Simulation summary

Task: estimate the GFN1-xTB (tight binding) result for Sn3GeSi (R3m) (+5.4% shear strain between [1-100] and [0001]).
Answer: total energy per atom referenced to zero strain 4.788 meV/atom and shearing stress (τ) 0.899 GPa

Q: What does DFT-PBEsol give for tetragonal Cs2AuI (P4/mmm)?
A: The average volume per atom is 41.3 Å³/atom.

Task: estimate the DFT-PBEsol result for trigonal AlB5N6 (P3m1) (at 2.5 GPa).
Answer: minimum optical phonon frequency ω_min at the Γ point (imaginary modes negative) 153.0 1/cm, κ_l,avg (300 K) 238.6 W m-1 K-1, phonon thermal conductivity κ_ph in the plane normal to c at 300 K 311.1 W m-1 K-1 and isotropic average of the lattice thermal conductivity tensor at 300 K in the absence of isotopic disorder 297.6 W m-1 K-1

Task: estimate the DFT-r2SCAN result for IrWO5 (Amm2).
Answer: lattice parameter a 3.760 Å, b-axis lattice constant 3.922 Å, length of lattice vector c 12.34 Å, density ρ 8.324 g/cc and mean distance to the closest neighbouring atom 1.886 Å

Q: What does PET-OMAD-S (machine-learned potential) give for wurtzite InAs (P63mc) (-1.5% biaxial strain in the (0001) plane)?
A: The average volume per atom is 27.7 Å³/atom.
As measured, unstrained InAs (F-43m) has a volume of 27.79 Å³/atom (diffraction).

Task: estimate the DFT-HSE06 result for monoclinic AlAgCu2 (P2/m) (on the lattice of NiAgCu2).
Answer: theoretical electronic band gap 0.00 eV

Q: What does HSE12s give for monoclinic SrPbNb2O8 (C2/m)?
A: The minimum optical phonon frequency ω_min at the Γ point (imaginary modes negative) is 75.73 1/cm.

Task: estimate the DFT-HSE06 result for tetragonal Ta2Zr2Ru (I4/mmm).
Answer: theoretical electronic band gap 0.00 eV

Q: What does PET-OMAD-S (machine-learned potential) give for hexagonal MoP?
A: The G_H is 111.8 GPa, the VRH Young's modulus is 286.5 GPa, the elastic stiffness constant C11 is 301.5 GPa, the elastic stiffness constant C12 is 126.4 GPa, the elastic stiffness constant C13 is 185.7 GPa and the elastic stiffness constant C33 is 427.4 GPa.

Task: estimate the DFT-PBEsol result for tetragonal WCoCuAl (P4mm).
Answer: average volume per atom 12.5 Å³/atom

Task: estimate the DFT (LDA) result for tetragonal ZrAuGe2 (P4/nmm).
Answer: formation energy from the elements -0.53 eV atom⁻¹

Q: What does optB86b-vdW give for trigonal ordered ScZr0.5Ti0.5In (P-3m1)?
A: The magnetic moment is 0.41 μB/atom.

Task: estimate the r2SCAN+rVV10 result for tetragonal FeRh2In (P4/mmm) (-1.5% uniaxial strain along [100]).
Answer: magnetic moment 1.16 μB/atom

Q: What does DFT-r2SCAN give for PbZrO3 (P21/m) (at 4 GPa) (remark: without LO-TO splitting)?
A: The top zone-centre optical mode is 666 1/cm.

Q: What does DFT-PBEsol give for zinc-blende BAs?
A: The average volume per atom is 13.7 Å³/atom.
Experiment gives it a volume of 13.63 Å³/atom (diffraction).

Task: estimate the DFT-r2SCAN result for tetragonal Ti3Cu4 (I4/mmm) (-0.5% uniaxial strain along [001]).
Answer: near-Fermi-level density of states (DOS, window half-width ≈ 0.2 eV) 0.397 states/eV per atom, spin polarization P close to the Fermi level -5.89 %, maximum site-projected spin moment 0.382 μ_B, total energy per atom referenced to zero strain 0.128 meV/atom and σ_uniaxial (tensile > 0) -0.751 GPa
When unstrained Ti3Cu4 (I4/mmm) is measured, the ordered moment is 0.17 μB (single crystal, for Ti, 5 K, single-crystal neutron diffraction).